* MoWHfC$_{3}$ [P3m1, No. 156]: DFT (PBEsol) E$_{f}$ -0.29 eV atom⁻¹
* 2H-SnS$_{2}$, (0001)-plane biaxial strain: +1%: PBE+D3 m$_{e}$* 0.43 m₀
* CuAu-ordered InGaP2 [P-4m2]: DFT (PBEsol) cell volume per atom 22.6 A^3/atom
* RuO$_{2}$ [P4$_{2}$/mnm, No. 136], external pressure of 1.5 GPa: DFT (PBEsol) N(E) within ~0.2 eV of E$_{F}$ 0.554 states/eV per atom, isotropically averaged Drude plasma energy 3.649 eV, Drude ħω_p (ab-plane component) 3.653 eV, Drude plasma energy ħω_p along the c axis 3.641 eV, directionally averaged resistivity–mean free path product 11.73 10⁻¹⁶ Ω m², (ρλ)_ab 12.00 10⁻¹⁶ Ω m²; vs measured: RuO2 (P42/mnm): plasma energy = 3.16 eV (in the basal plane, for light polarised along a, at 10 K and at room temperature, from optical reflectivity, on a single crystal); RuO2 (P42/mnm) at ambient pressure: plasma energy = 5.22 eV (Drude term of Drude-Lorentz fit, bulk)
* Ni$_{2}$ScSi$_{2}$ [Fmmm, No. 69]: DFT (PBEsol) bulk modulus 155 GPa
* AlAgLi$_{2}$ [F-43m, No. 216]: optB88-vdW (remark: without LO-TO splitting) highest phonon wavenumber at q = 0 (without LO–TO splitting) 386 cm-1
* hcp Y [P63/mmc], at 2 GPa: PET-OMAD-S (machine-learned potential) C44 21.87 GPa, Poisson's ratio (Voigt–Reuss–Hill average) 0.274, speed of sound (longitudinal, polycrystalline) 3.756 km s⁻¹, aggregate shear-wave velocity V$_{S}$ 2.097 km s⁻¹, Debye temperature from elastic constants 224.3 K; vs measured: Y (P63/mmc) at ambient pressure: longitudinal speed of sound = 4.1 km/s (293 K); Y (hcp, P63/mmc) at ambient pressure: C44 = 24.3 GPa (300 K), Poisson's ratio = 0.265 (production-grade metal); Y (α, P63/mmc) at ambient pressure: transverse speed of sound = 2420 m/s, Debye temperature = 258 K (0 K, from elastic constants)
* AlB$_{2}$P$_{2}$As [I-4m2, No. 119], uniaxial strain ∥ [001]: +1%: WC cell volume per atom 15.1 A^3/atom
* GaSrGeH [P3m1, No. 156]: DFT (PBEsol) cell volume per atom 18.6 A^3/atom
* NiAl [P-6m2]: r2SCAN meta-GGA E$_{f}$ -0.46 eV atom⁻¹; vs measured: NiAl (Pm-3m): formation enthalpy = -121 kJ/mol
* EuGe2-type CaSi$_{2}$ [P-3m1, No. 164]: vdW-DF-C09 E$_{f}$ -0.46 eV atom⁻¹; vs measured: CaSi2 (R-3m): formation enthalpy = -113 kJ/mol (give or take 0.017, at 298 K, from vapour pressures by Knudsen effusion)
* rocksalt CaSe, external pressure of 3 GPa: optB88-vdW computed E$_{gap}$ 1.94 eV; vs measured: CaSe (NaCl type, Fm-3m) at ambient pressure: band gap = 3.85 eV (single crystal, 2 K, indirect, X conduction band to Γ valence band)